crystal, symmetry, system, theory, result, experiment
HfSnO4, Cmmm, at 8 GPa, DFT (r2SCAN), computed VBM–CBM gap 3.33 eV, -
Mg, Im-3m, -, DFT (PBE), volume 22.8 Å3/atom, Mg (P63/mmc): volume 23.79 Å³/atom (diffraction)
spinel cadmium gallate, -, -, optB88-vdW, volume 11.8 Å3/atom, -
SrHfSe6, -, ultrathin sheet, DFT (PBE), density of electronic states g(E) within roughly 0.2 eV on either side of the Fermi level 0.344 states/eV per atom, -